Experiment gives CaSiN2 (Pbca) an optical gap of 4.5 eV (at an unstated temperature, by diffuse reflectance). BLYP gives CaSiN2 (space group Pna21) a theoretical widest gap near the Fermi level of 3.482 eV and a theoretical gap between filled and empty levels of 3.482 eV.
rev-vdW-DF2 predicts that WSeTe (space group Pmmn, no. 59) has a theoretical widest gap near the Fermi level of 0.815 eV and a theoretical gap between filled and empty levels of 0.815 eV.
HSE gives neutral antisite silver on the magnesium sublattice (Ag$_{Mg}$) in CsMgAgSe$_{2}$ (space group C2/m, no. 12) (30 atoms/cell) a theoretical widest gap near the Fermi level of 2.719 eV and a theoretical gap between filled and empty levels of 0.000 eV.
LAK predicts that BaMgSiS4 (space group P21/m) has a theoretical widest gap near the Fermi level of 3.174 eV and a theoretical gap between filled and empty levels of 3.174 eV.
MS-B86bl predicts that In substituting for Mg (site 1 of 3) in Mg3Cd3S4Te2 (space group Cm) (1 in 9) has a theoretical widest gap near the Fermi level of 0.715 eV and a theoretical gap between filled and empty levels of 0.000 eV.
PBE0 predicts that hydrogen replacing oxygen (H$_{O}$) (site 3 of 4) in YLuGe$_{2}$O$_{7}$ (space group C2, no. 5) (1/21 substitution) has a theoretical widest gap near the Fermi level of 3.228 eV, a theoretical gap between filled and empty levels of 1.905 eV, a net spin moment of the cell of 1 μB and a largest spin moment on one atom of 0.094 μB.
MS0 gives CsAlTe$_{3}$ (space group P2$_{1}$/c, no. 14) a theoretical widest gap near the Fermi level of 1.642 eV and a theoretical gap between filled and empty levels of 1.642 eV.
DD-RSH-CAM gives ScSbO$_{4}$ (space group C2/c, no. 15) a theoretical widest gap near the Fermi level of 5.528 eV and a theoretical gap between filled and empty levels of 5.528 eV.
HSE gives P substituting for O (next to 1 Ag and 3 Ga) in Ag2InGaO4 (space group P-3m1) (1 in 16) a theoretical widest gap near the Fermi level of 0.531 eV, a theoretical gap between filled and empty levels of 0.000 eV, a net spin moment of the cell of 1 μB and a largest spin moment on one atom of 0.302 μB.
GGA-PBEsol predicts that Ba$_{2}$ZnTe$_{2}$F$_{2}$ (space group P-4m2, no. 115) has a theoretical widest gap near the Fermi level of 1.511 eV and a theoretical gap between filled and empty levels of 1.511 eV.
HSE predicts that copper replacing tantalum (Cu$_{Ta}$) in cubic double perovskite Sr$_{2}$AlTaO$_{6}$ (with 14.3% copper) has a theoretical widest gap near the Fermi level of 3.809 eV and a theoretical gap between filled and empty levels of 1.514 eV.
vdW-DF2 predicts that Sr$_{2}$GeO$_{4}$ (space group Fddd, no. 70) has a theoretical widest gap near the Fermi level of 3.036 eV and a theoretical gap between filled and empty levels of 3.036 eV.
GW (G0W0 from r2SCAN) gives Cu substituting for Zn (site 1 of 2) in Mg2CdZn2O5 (space group Imm2) (1 in 10) a theoretical widest gap near the Fermi level of 1.608 eV and a theoretical gap between filled and empty levels of 1.608 eV.
B3LYP predicts that monoclinic LaTaO4 (space group P21/c) has a theoretical widest gap near the Fermi level of 5.283 eV and a theoretical gap between filled and empty levels of 5.283 eV.
HSE gives a neutral barium monovacancy (V$_{Ba}$) (site 2 of 2) in Ba$_{3}$Hf$_{2}$MnO$_{9}$ (space group P-3m1, no. 164) (30 atoms/cell) (remark: doubtful: the moment doesn't fit the electron count, so bands are partly filled on this k-mesh) a theoretical widest gap near the Fermi level of 2.615 eV, a theoretical gap between filled and empty levels of 0.000 eV, a net spin moment of the cell of 5 μB and a largest spin moment on one atom of 2.904 μB.
GGA-PBEsol gives K$_{2}$HfPoO$_{6}$ (space group Fm-3m, no. 225) a theoretical widest gap near the Fermi level of 2.479 eV and a theoretical gap between filled and empty levels of 0.574 eV.
revTPSS gives a neutral potassium monovacancy (V$_{K}$) in KBe$_{4}$As$_{3}$ (space group P4/mmm, no. 123) (32 atoms/cell) a theoretical widest gap near the Fermi level of 0.495 eV and a theoretical gap between filled and empty levels of 0.000 eV.
HSE gives Ac$_{2}$O$_{3}$ (space group P-3m1, no. 164) a theoretical widest gap near the Fermi level of 4.967 eV and a theoretical gap between filled and empty levels of 4.967 eV.
DFT-LDA predicts that chlorine replacing oxygen (Cl$_{O}$) (site 1 of 4) in KLa$_{2}$TaO$_{6}$ (space group C2/m, no. 12) (1/24 substitution) has a theoretical widest gap near the Fermi level of 3.203 eV and a theoretical gap between filled and empty levels of 0.242 eV.
DSH predicts that MgMnC2O6 (space group R-3) has a theoretical widest gap near the Fermi level of 8.425 eV, a theoretical gap between filled and empty levels of 8.425 eV and a largest spin moment on one atom of 4.698 μB.
r²SCAN predicts that SrFeO$_{6}$I (space group P312, no. 149) (remark: not the ground state; doubtful: two programs disagree under PBEsol) has a theoretical widest gap near the Fermi level of 1.230 eV.
r²SCAN predicts that mercury replacing aluminum (Hg$_{Al}$) (site 4 of 5) in InAl$_{5}$As$_{4}$Sb$_{2}$ (space group P3m1, no. 156) (1/20 substitution) (remark: doubtful: the moment doesn't fit the electron count, so bands are partly filled on this k-mesh) has a theoretical widest gap near the Fermi level of 0.424 eV and a theoretical gap between filled and empty levels of 0.000 eV.
HSE12s predicts that neutral antisite mercury on the selenium sublattice (Hg$_{Se}$) (next to 3 Cd and 1 Hg) in PbCd$_{2}$Hg$_{2}$Se$_{5}$ (space group P1, no. 1) (30 atoms/cell) has a theoretical widest gap near the Fermi level of 1.335 eV and a theoretical gap between filled and empty levels of 1.335 eV.
HSE predicts that Pb$_{7}$Se$_{4}$Te$_{3}$ (space group Cm, no. 8) has a theoretical widest gap near the Fermi level of 0.888 eV and a theoretical gap between filled and empty levels of 0.888 eV.